Experiment gives SnO2 (rutile, P42/mnm) a band gap of 3.62 eV (298 K). HSE03 predicts that SnO2 [P3_221, trigonal] has a theoretical band gap of 3.1 eV.

vdW-DF-cx gives Pd2BaP2 [P4/mmm, tetragonal] a theoretical band gap of 0.0 eV.

PET-OMAD-S (machine-learned potential) gives Hf5CN4 [R-3m, rhombohedral] a bulk modulus of 258 GPa.

GW (G0W0@PBE) gives LiBeAs [P4/nmm] (-2% uniaxial strain along [100]) a theoretical band gap of 1.5 eV.

Experimentally, SnO (P4/nmm) has a density of 6.446 g/cm³ (tetragonal) and a = 3.8, c = 4.84 Å. rev-vdW-DF2 gives alpha-SnO [P4/nmm] (started as Cmce) a density of 6.244 g/cm³, a mean distance to the nearest neighbour of 2.246 Å, a lattice constant a of 3.846 Å, a lattice constant c of 4.845 Å and a shortest distance from Sn to another atom of 2.246 Å.

As measured, HfN (Fm-3m) has a C44 of 150 GPa (rock salt), a Poisson's ratio of 0.25 (cubic) and a Debye temperature of 421 K (B1, calorimetric, computed per mole of metal atoms, not per mole of all atoms, low-temperature specific heat). DFT-LDA gives rock-salt HfN [Fm-3m, cubic] an elastic constant C44 of 128.1 GPa, a Poisson's ratio (Hill average) of 0.260, a longitudinal speed of sound in a polycrystal of 6.178 km/s, a transverse speed of sound in a polycrystal of 3.521 km/s and an elastic Debye temperature of 521.6 K.

PBE+D3(BJ) gives Rb4PF [P-6m2, hexagonal] a volume of 33 Å³ per atom.

DFT (PBE) gives MnCs2S2 [Ibam, orthorhombic] (uniaxially strained by +1% along [001]) a net magnetic moment of 1.0 μB per atom.

DFT (PBE) gives TiZr2N3 [P-3m1, trigonal] (remark: doubtful: it includes the strain energy of another functional's geometry) a formation energy of -1.7 eV per atom.

PBE+rVV10L predicts that CuPt-ordered In0.5Ga0.5As (remark: doubtful: it includes the strain energy of another functional's geometry) has an energy relative to the Amm2 structure of 11.78 meV/atom.

DFT (PBEsol) predicts that BaCaSn2O6 [P4/mmm] (remark: doubtful) has a hole mass (harmonic mean over directions) of 1.030 m_e.

PBE+D3(BJ) gives VSeTe [P-3m1, trigonal] (P-3m1 ordering, 25% unlike pairs) a density of states within about 0.4 eV of the Fermi level of 0.532 states/eV per atom, a spin polarisation near the Fermi level of -21.66 %, a largest spin moment on one atom of 0.869 μB and an energy relative to the P-6m2 order with 30% unlike pairs of -19.74 meV/atom.

PBE0@PBE gives Al3P2As [P3m1, trigonal] (under biaxial strain of +2.4% in the (0001) plane, other dimensions fixed) a theoretical band gap of 2.8 eV.

r2SCAN+rVV10 gives Pb2BiTaO6 [Amm2] (+1.6% biaxial strain in the (001) plane) a theoretical smallest direct gap of 2.295 eV.

SevenNet-0+D3(BJ) (machine-learned potential) gives ordered Hf0.5Zr0.5O2 [R-3m, rhombohedral] a formation energy of -3.5 eV per atom.

Experimentally, HgLa (Pm-3m) has a volume of 28.85 Å³/atom (diffraction). DFT (r2SCAN) predicts that CsCl-type HgLa has a volume of 30 Å³ per atom.

SevenNet-l3i5 (machine-learned potential) gives SnLi4SiP4 [Amm2, orthorhombic] (remark: doubtful: it relaxed to a cell whose proportions differ from the given one's by over 8%; without LO-TO splitting) a highest zone-center phonon frequency of 529 cm⁻¹.

BLYP predicts that Al2LiNaSe4 [C222_1, orthorhombic] has a theoretical band gap of 2.7 eV.

DFT (PBEsol) gives Ti2La2O7 pyrochlore a lowest optical phonon at the zone centre (negative if imaginary) of -81.33 cm⁻¹.

MACE-MPA-0 (machine-learned potential) gives a free-standing 2D crystal of AlOCl a mean in-plane Young's modulus of the sheet of 141.3 N/m.

WC predicts that a sheet of In2GaSe3 (+1% uniaxial strain along a shortest lattice vector, other dimensions held) has a hole mass (harmonic mean over directions) of 2.854 m_e.

hybrid DFT (HSE06) predicts that a free-standing 2D crystal of PbO has an electron affinity of 1.7 eV.

DFT (PBEsol) predicts that rock-salt TiC [Fm-3m, cubic] (+2% biaxial strain parallel to (111)) (remark: without LO-TO splitting) has a highest zone-center phonon frequency of 523 cm⁻¹.

DFT (PBE) predicts that SnGeTi2O8 [Pmmm] has a theoretical smallest direct gap of 1.277 eV.

DFT (PBEsol) gives Hf2PbBaO6 [P4/mmm, tetragonal] a formation energy of -3.1 eV per atom.

hybrid DFT (HSE06) gives ZnPbTe2 [P-4m2, tetragonal] (fixed CdZnTe2 cell) a theoretical smallest direct gap of 1.569 eV.

DFT-LDA gives ordered Nb0.8Ta0.2N [I4/mmm, tetragonal] a density of states within about 0.2 eV of the Fermi level of 0.497 states/eV per atom.

As measured, Ti2N (P42/mnm) has a = 4.94, c = 3.03 Å (ε, tetragonal) and a density of 4.913 g/cm³ (X-ray density). DFT (r2SCAN) predicts that epsilon-Ti2N [P42/mnm] has a lattice constant a of 4.943 Å, a lattice constant c of 3.028 Å, a density of 4.927 g/cm³ and a mean distance to the nearest neighbour of 2.075 Å.

DFT (PBE) predicts that NiZr2P [P2_1/m, monoclinic] (+0.8% biaxial strain parallel to (001)) has a density of states within about 0.2 eV of the Fermi level of 0.765 states/eV per atom, an energy relative to the unstrained cell of 1.869 meV/atom and a mean in-plane stress, positive in tension of 2.151 GPa.

DFT (PBEsol) gives Zr2CaBaO6 [Cmmm, orthorhombic] (remark: doubtful: it includes the strain energy of another functional's geometry) an energy relative to the P4/mmm structure of -17.18 meV/atom.

PET-MAD-S 1.6 (machine-learned potential) predicts that ordered GeSe0.5Te0.5 [P4/mmm, tetragonal] has an elastic constant C44 of 23.30 GPa, a Poisson's ratio (Hill average) of 0.227, a longitudinal speed of sound in a polycrystal of 4.218 km/s, a transverse speed of sound in a polycrystal of 2.508 km/s and an elastic Debye temperature of 284.2 K.

PW91 predicts that B1 LaP (remark: doubtful) has a density of states within about 0.2 eV of the Fermi level of 0.081 states/eV per atom.